Computed values

* CMn2 (space group P-3m1), on the lattice of CV2: HSE06 density of states within about 0.2 eV of the Fermi level 0.310 states/eV per atom, spin polarisation near the Fermi level -54.85 %, largest spin moment on one atom 3.049 μB
* gamma′-Ni3Al (space group Pm-3m), +0.8% biaxial strain in the (001) plane: WC density of states within about 0.2 eV of the Fermi level 1.081 states/eV per atom, mean Fermi velocity 2.165 10⁵ m/s, spin polarisation near the Fermi level -18.18 %, largest spin moment on one atom 0.151 μB; vs measured: unstrained Ni3Al (cubic Cu3Au type (L1_2), Pm-3m): ordered moment 0.075 μB (for Ni, magnetisation)
* Pd2Ga3 (space group P-3m1), on the lattice of Pd2Al3: WC density of states within about 0.2 eV of the Fermi level 0.283 states/eV per atom
* famatinite (Cu$_3$SbS$_4$): r²SCAN density of states within about 0.2 eV of the Fermi level 0.148 states/eV per atom